* Mg4NiO5 (space group C2/m), spins parallel: GGA-PBEsol a-axis length 9.818 angstrom, b-axis length 2.973 angstrom, unit cell dimension c 7.249 angstrom, ρ 4.250 g cm⁻³, mean distance to the closest neighbouring atom 2.081 angstrom
* monoclinic barium bismuth oxide (space group C2/m, monoclinic), +3% uniaxial strain along [001]: HSE06 a-axis length 10.66 angstrom, b-axis length 6.068 angstrom, unit cell dimension c 6.368 angstrom, ρ 7.883 g cm⁻³, mean distance to the closest neighbouring atom 2.258 angstrom, shortest O–X distance (X in the first shell) 2.104 angstrom [measured: BaBiO3 (monoclinic distorted perovskite, C2/m): a = 6.182, b = 6.136, c = 8.663 Å (ceramic, 300 K, X-ray powder diffraction, on the paper's own axes); unstrained BaBiO3 (orthorhombic): density 7.88 g/cm³]
* TiCr2S6 (space group C2/m, monoclinic): rVV10 a-axis length 12.44 angstrom, b-axis length 3.397 angstrom, unit cell dimension c 8.065 angstrom, ρ 3.483 g cm⁻³, mean distance to the closest neighbouring atom 2.373 angstrom, angle between the a and c axes of the conventional cell 105.7 degrees
* NaZrPO5 (space group C2/c), +1.2% biaxial strain in the (001) plane: r²SCAN a-axis length 7.018 angstrom, b-axis length 8.844 angstrom, unit cell dimension c 7.449 angstrom, ρ 3.599 g cm⁻³, mean distance to the closest neighbouring atom 1.739 angstrom, shortest P–X distance (X in the first shell) 1.540 angstrom
* Ga2GeN (space group P63/mmc), at 9 GPa: r²SCAN a-axis length 3.090 angstrom, unit cell dimension c 12.50 angstrom, ρ 7.261 g cm⁻³, mean distance to the closest neighbouring atom 2.267 angstrom, shortest N–X distance (X in the first shell) 2.146 angstrom, longest N–X distance (X = first-shell neighbor) 2.146 angstrom
* GeCl3F3Si (space group C2/m, monoclinic), at 1 GPa: HSE06+D3 a-axis length 12.85 angstrom, b-axis length 9.341 angstrom, unit cell dimension c 5.956 angstrom, ρ 2.458 g cm⁻³, mean distance to the closest neighbouring atom 1.859 angstrom, shortest Si–X distance (X in the first shell) 2.001 angstrom
* La3FeO6 (space group Cmc21): PBE+U a-axis length 9.448 angstrom, b-axis length 11.89 angstrom, unit cell dimension c 5.734 angstrom
* hexagonal terbium sesquioxide: GGA-PBEsol a-axis length 3.668 angstrom, unit cell dimension c 5.765 angstrom, ρ 9.041 g cm⁻³, mean distance to the closest neighbouring atom 2.275 angstrom [measured: Tb2O3 (cubic, Ia-3): density 7.74 g/cm³ (theoretical density)]
* TeAs2 (space group P-3m1, trigonal), at 1 GPa: r²SCAN+D3(BJ) a-axis length 3.908 angstrom, unit cell dimension c 16.41 angstrom, ρ 6.371 g cm⁻³, mean distance to the closest neighbouring atom 2.706 angstrom, shortest Te–X distance (X in the first shell) 2.784 angstrom, longest Te–X distance (X = first-shell neighbor) 2.944 angstrom
* La4GeP2Se (space group P2/m, monoclinic): r²SCAN a-axis length 7.512 angstrom, b-axis length 4.313 angstrom, unit cell dimension c 7.521 angstrom, ρ 5.550 g cm⁻³, mean distance to the closest neighbouring atom 3.034 angstrom
* NbRu2Al (space group Fm-3m, cubic): r²SCAN a-axis length 6.155 angstrom, ρ 9.171 g cm⁻³, mean distance to the closest neighbouring atom 2.665 angstrom [measured: a = 6.15 Å (295 K, powder X-ray diffraction)]
* NaCr3O6 (space group Cc, monoclinic): PBE+U a-axis length 8.896 angstrom, b-axis length 5.058 angstrom, unit cell dimension c 11.99 angstrom, angle between the a and c axes of the conventional cell 105.5 degrees